Task: estimate the DFT-HSE06 result for VCrPt6 (P4/mmm) (+0.75% biaxial strain in the (001) plane).
Answer: calculated energy band gap 0.00 eV

Q: What does DFT-r2SCAN give for cubic sodium niobate?
A: The calculated energy band gap is 2.09 eV.
As measured, it has an optical gap of 3.29 eV (cubic, powder, polymerised gel synthesis, UV-visible absorption).

Task: estimate the DFT-HSE06 result for CsRb2CdF5 (Immm) (-2.25% biaxial strain in the (100) plane).
Answer: calculated energy band gap 6.40 eV

Task: estimate the LDA (VWN) result for niobium dioxide (NbO₂) (C2/m, #12).
Answer: calculated energy band gap 0.00 eV
As measured, NbO2 (I41/a) has a band gap of 0.88 eV.

Q: What does HSE06+D3 give for mercurous iodide (HgI) (I4/mmm, #139) (under 1 GPa pressure)?
A: The calculated energy band gap is 2.15 eV.
As measured, HgI (I4/mmm) has a band gap of 2.37 eV (at 300 K, by optical absorption, on a single crystal).

Task: estimate the SCAN result for ScGeSbSe₄ (R3m, #160).
Answer: calculated energy band gap 0.30 eV

Q: What does r2SCAN+rVV10 give for Ta₂VSnSe₈ (tantalum vanadium tin selenide) (P3m1, #156) (uniaxial [112̄0] strain of -1%)?
A: The calculated energy band gap is 0.00 eV.

Q: What does HSE12s give for Ta4RhNi (I422)?
A: The calculated energy band gap is 0.00 eV.

Task: estimate the DFT-HSE06 result for Be₂NiPdO₆ (beryllium nickel palladium oxide) (R3, #146).
Answer: calculated energy band gap 2.85 eV

Q: What does CAM-B3LYP give for Cu₂HgGeS₄ (C2, #5)?
A: The calculated energy band gap is 3.90 eV.
Experiment gives Cu2HgGeS4 (high-temperature orthorhombic, Pmn21) a band gap of 1.6 eV.

Q: What does HSE06+D3 give for C5H4N2O2 (P21/m) (-3% uniaxial strain along [010])?
A: The calculated energy band gap is 4.37 eV.

Task: estimate the DFT-HSE06 result for KGaGeO₄ (C2, #5).
Answer: calculated energy band gap 4.50 eV